Computed values

Crystal; Symmetry; Case; experiment; Theory; Result
Pa2CuSi3; P-6m2, hexagonal; -; -; PBEsol, quasi-harmonic to first order; "linear thermal expansivity α averaged from 300 K to 1000 K using the PBEsol functional 8.9 ppm/K; average linear thermal expansion coefficient at room temperature (PBEsol) 8.0 ppm/K; mode-averaged Grüneisen parameter at room temperature calculated with the PBEsol functional 1.58"
cadmium phosphorus triselenide; P-31m, trigonal; -; Cd2P2Se6 (rhombohedral, R-3): density = 5.2 g/cm³ (calculated from X-ray cell); rev-vdW-DF2; "volumetric mass density 5.00 g/cm3; decomposition energy ΔEd (compound minus competing phases) 6 meV atom⁻¹"
LaCo4Si3P9; R3, rhombohedral; -; -; r2SCAN; decomposition energy ΔEd (compound minus competing phases) 27 meV atom⁻¹
PbTeO3; P21/m; -; -; PBE; calculated VBM–CBM gap 2.52 eV
thallium thiocyanate; Pbcm, orthorhombic; -; -; r2SCAN; "electronic dielectric constant 4.43; lowest zone-centre optical mode frequency 24 cm-1; maximum zone-center phonon frequency with LO-TO splitting 2081 cm-1"
LiSc2O3; I4_1/amd, tetragonal; wavelength: 633, thickness: 10; -; PBEsol; "lowest plasma energy ħω_p over all polarisations 3.16 eV; intermediate-to-maximum principal plasma frequency ratio 1; spectral width of the transparent region above the lowest plasmon frequency 2.55 eV; reflectance (633 nm) 60 %; localized surface plasmon resonance quality factor −ε1/ε2 at 633 nm 1.82; lightness L* 65"
Mg2PtCd; Fm-3m, cubic; wavelength: 633, thickness: 10; -; PBE, from the optical spectrum; intraband plasma energy ħω_p 7.52 eV
Cs3Pd2Ge2Br; Cmcm, orthorhombic; -; -; r2SCAN+rVV10; volume 36.4 Å3/atom
silver aluminum telluride; P-4m2, tetragonal; -; AgAlTe2 (I-42d): volume = 29.31 Å³/atom (diffraction); r2SCAN+rVV10; volume 30.2 Å3/atom
CaPt3Au2; P6/mmm, hexagonal; -; -; r2SCAN; formation energy per atom -0.52 eV atom⁻¹
Pb2IF3; P4/nmm, tetragonal; -; -; r2SCAN; electronic dielectric constant 4.54
PSCl; P2_1/c, monoclinic; -; -; HSE06+D3; volume 24.3 Å3/atom
KSbS2; C2/c, monoclinic; -; -; r2SCAN; electron band mass 0.67 mₑ
rubidium peroxide; Immm, orthorhombic; -; -; the Bethe-Salpeter equation (on r2SCAN's bands); "total oscillator strength of the first bright excitonic transition 0.26 per nm³; exciton singlet–triplet splitting 934.8 meV; oscillator strength f of the lowest-energy bright exciton, maximized over light polarization 0.8 per nm³; BSE binding energy of the lowest singlet exciton 1.471 eV; splitting between the lowest singlet and the lowest bright exciton 168 meV; energy of the first non-dark singlet exciton relative to the lowest singlet 0.000 meV"
tellurium dioxide; P-42_1m, tetragonal; -; TeO2 (α, P41212): optical gap = 3.75 eV; HSE06; calculated VBM–CBM gap 3.95 eV
SrI2; Fm-3m; -; -; HSE06; calculated VBM–CBM gap 4.02 eV
InSeCl; Pmn21; -; -; r2SCAN+rVV10; formation energy per atom -0.98 eV atom⁻¹
β-zirconium nitride chloride; -; -; band gap = 3.0 eV; HSE06; calculated VBM–CBM gap 2.75 eV
Li2TiCl6; P-31m; -; -; r2SCAN; volume 20.4 Å3/atom
SrZn2Sn2; I4/mmm; wavelength: 800, thickness: 10; -; PBEsol, for the best-conducting or the mean polarisation; lowest plasmon excitation energy (polarization-averaged or polarized along the best-conducting direction) 12.04 eV
CaMoPt; F-43m; wavelength: 633, thickness: 10; -; PBE; "lowest plasma energy ħω_p over all polarisations 3.06 eV; spectral width of the transparent region above the lowest plasmon frequency 0.00 eV; reflectance (633 nm) 51 %; localized surface plasmon resonance quality factor −ε1/ε2 at 633 nm 0.21; lightness L* 74; CIE a* 4"
VReSi4; Cmmm; -; -; r2SCAN; magnetization M 0.00 μB/atom
Li3Pd2Pt; P-3m1; -; -; r2SCAN; volume 13.7 Å3/atom
Sr2H2(BH4)I; R3m, rhombohedral; -; -; r2SCAN; calculated VBM–CBM gap 3.26 eV
VSbO4; C2/c; -; -; r2SCAN; "conduction-band density of states effective mass 3.97 mₑ; electron effective mass in the lightest direction 0.68 mₑ; heaviest principal electron mass 9.03 mₑ; energy separation to the next conduction band at the CBM 0.68 eV; valence-band DOS effective mass 2.84 mₑ; hole effective mass in the lightest direction 0.48 mₑ"
Cs2Al2As2O7; Imm2, orthorhombic; -; -; r2SCAN, of the electrons alone, at long wavelengths; "index of refraction 1.671; double refraction 0.048"
NiAuSn2; P6_3/mmc, hexagonal; -; -; phonons alone in r2SCAN, at 300 K; mean free path of conduction electrons at room temperature with the r2SCAN meta-GGA 11.0 nm
Li2Be3Si; P312; -; -; r2SCAN; volume 13.2 Å3/atom
PtZnSi; Pnma, orthorhombic; -; -; r2SCAN; "volumetric mass density 10.84 g/cm3; cohesive energy 4.24 eV atom⁻¹; N(EF) 0.331 per eV per atom"
sulfur dioxide; Aea2, orthorhombic; -; SO2 (phase not stated): density = 1.928 g/cm³ (82 K); rev-vdW-DF2; "volumetric mass density 1.99 g/cm3; decomposition energy ΔEd (compound minus competing phases) -88 meV atom⁻¹"
Sr6In4N5; Cmmm, orthorhombic; -; -; a learned potential, which relaxed it where DFT didn't; "MLIP-optimized volume 21.46 Å3/atom; formation energy from geometry optimization with a machine learning interatomic potential alone -0.484 eV atom⁻¹; MLIP hull distance at the MLIP-optimized geometry 71 meV atom⁻¹"
LaYbInH2; I4mm, tetragonal; -; -; r2SCAN; formation energy per atom -0.70 eV atom⁻¹